Calculated properties

As measured, TlBiS2 (R-3m) has a volume of 26.59 Å³/atom (295 K, diffraction). We ran SCAN on thallium bismuth sulfide (TlBiS2) [R3m] and found that its atomic volume is 27.5 A^3/atom.